Simulation summary

compound, symmetry, experimental value, theory, remark, theoretical energy band gap [eV]
orthorhombic CaTa2O6, -, CaTa2O6 (phase not stated): band gap 4.0 eV, HSE06, -, 5.12
Nb7ReB8O32, I-42m, -, an optimally tuned hybrid with spin-orbit coupling, -, 1.94
orthorhombic NdTa2O6F, Imma, -, HSE06, 4f levels left out, 4.79
gamma-GaSe, -, band gap 2.0 eV, HSE06, -, 1.75
SrLuMgGa2S6F, P312, -, r²SCAN+rVV10, -, 2.82
rhombohedral Mg18GeSe6S13, R3, -, evGW0, -, 3.77
rhombohedral Sc2Te3, R-3m, -, HSE06, -, 1.21
monoclinic In7Ga8Al16IrO48, P2, -, DD-r²SCANH with spin-orbit coupling, -, 3.79